## HgRb$_2$C$_4$N$_4$ (space group I4$_1$/amd), neutral oxygen at an interstitial site, pure-element reservoirs, 44-atom supercell
r2SCAN+rVV10 results
energy of formation: 2.53 eV

## Ni$_2$Co$_2$Ru(100) surface (space group C2/m), 3.6 Å thick
optPBE-vdW results
calculated energy band gap: 0.00 eV

## Co$_2$YGe$_2$ (space group I4/mmm)
r2SCAN results
unit-cell parameter a: 3.924 angstrom
length of lattice vector c: 10.08 angstrom
volumetric mass density: 7.533 g cm⁻³
average nearest-neighbor distance ⟨d$_{NN}$⟩: 2.463 angstrom
shortest nearest-neighbor distance: 2.313 angstrom
observed: a = 3.97, c = 10.06 Å (ThCr2Si2-type tetragonal, 300 K, powder x-ray diffraction)

## sodium carbodiimide (Na$_2$CN$_2$) (space group C2/m), (100) surface plane, 7.1 Å thick
r2SCAN+D3(BJ) results
surface energy γ: 0.85 J/m2

## zinc monosulfide (ZnS) (space group Cm), rhenium substitutional on zinc (site 3 of 5), 1 out of 15
TASK results
remark: doubtful: a missing or small moment may come from starting with too little spin, or none
net spin magnetic moment per cell: 1.053 μ_B
highest spin moment of any atom: 0.680 μ_B

## plutonium phosphide (PuP) (space group Fm$\bar{3}$m)
r2SCAN results
volume per atom: 23.5 Å3/atom
observed: volume 22.71 Å³/atom (diffraction)

## AlRuZr (space group Cmcm)
HSE06 results
remark: doubtful: it includes the strain energy of another functional's geometry
formation energy from the elements: -0.77 eV per atom

## Al$_2$Zn$_2$Au$_5$(010) surface (space group C2/m), 4.4 Å thick
HSE06 results
remark: doubtful: it includes the strain energy of another functional's geometry
surface energy γ: 0.77 J/m2